Calculations on GdIn3 (Pm-3m) with LDA+U yield a total magnetic moment per atom of 1.78 Bohr magnetons per atom.
With DFT (LDA), we obtain for 1T-niobium diselenide a density of electronic states g(E) within roughly 0.2 eV on either side of the Fermi level of 0.528 states/eV per atom and a mean Fermi speed of 5.335 10⁵ m/s.
Calculations on cubic barium stannate with GW (G0W0@PBE) yield a theoretical smallest direct gap of 1.821 eV. When BaSnO3 (Pm-3m) is measured, the smallest direct gap is 3.1 eV (cubic perovskite, single crystal, optical transmission).
With GFN1-xTB (tight binding), we obtain for GaAl5P6 (Cm) (+2% biaxial strain in the (100) plane) a volume of 22.0 A^3/atom.
Calculations on BaSb2 (P21/m) (+2.4% uniaxial strain along [001]) with DFT-PBEsol yield an elastic strain energy of 1.329 meV/atom and a uniaxial stress (+ tensile, − compressive) of 0.492 GPa.
With DFT-r2SCAN, we obtain for a free-standing 2D crystal of PbSnO2 (-1.5% uniaxial strain along a shortest lattice vector) (remark: doubtful) an ionisation energy of 6.04 eV.
Calculations on SnBr4 (P21/c) (+2.25% shear strain between [010] and [001]) with r²SCAN+D3(BJ) (remark: doubtful) yield a hole conductivity effective mass (directional harmonic mean) of 1.394 m0.
Calculations on Pb4MgSe3Te2 (R3m) with GFN1-xTB (tight binding) yield an isotropic shear modulus μ (Hill approximation) of 28.01 GPa, a Young's modulus E in the Hill approximation of 74.35 GPa, a νH of 0.327, an aggregate compressional wave velocity VP of 3.593 km s⁻¹, a polycrystalline transverse sound velocity of 1.821 km s⁻¹ and a θD from the mean sound velocity of 204.0 K.